With r²SCAN+rVV10, we obtain for calcium hydride iodide (CaHI) (P4/nmm, tetragonal) a volume of 23.4 Å3/atom. Measurements on it find a volume of 24.70 Å³/atom (diffraction).
With r2SCAN meta-GGA, we obtain for ZnHg₂O₃ (Cmc2₁, orthorhombic) a volume of 15.4 Å3/atom.
With r²SCAN+rVV10, we obtain for ordered CuGa₀.₅Al₀.₅Te₂ (I4̄2m, tetragonal) a volume of 27.0 Å3/atom.
Calculations on Sc₂AsSe (P6₃/mmc, hexagonal) with r2SCAN meta-GGA yield a volume of 20.6 Å3/atom.
Calculations on KNa2AuO2 (Pnnm) with r2SCAN meta-GGA yield a volume of 17.9 Å3/atom. As measured, it has a volume of 18.71 Å³/atom (diffraction).
With r2SCAN meta-GGA, we obtain for ordered SrHf₀.₅Zr₀.₅O₃ (Fm3̄m, cubic) a volume of 14.1 Å3/atom.
Calculations on Zn₃Sr₂O₅ (Immm, orthorhombic) with r2SCAN meta-GGA yield a volume of 12.9 Å3/atom.
Calculations on ZrIr (Cmcm) with r2SCAN meta-GGA yield a volume of 18.3 Å3/atom. Measurements on ZrIr (Pm-3m) find a volume of 18.26 Å³/atom (diffraction).
With r2SCAN meta-GGA, we obtain for Sc2Ru12P7 (P-6) a volume of 13.8 Å3/atom.
With r2SCAN meta-GGA, we obtain for Hf2ZrNiPd3As4 (Pm) a volume of 17.5 Å3/atom.
Calculations on YTeF (P4/nmm, tetragonal) with r²SCAN+rVV10 yield a volume of 20.5 Å3/atom.
Calculations on ZrSnF6 (Fm-3m) with r2SCAN meta-GGA yield a volume of 21.5 Å3/atom. In experiments on ZrSnF6 (P2/c), the volume is 13.83 Å³/atom (295 K, diffraction).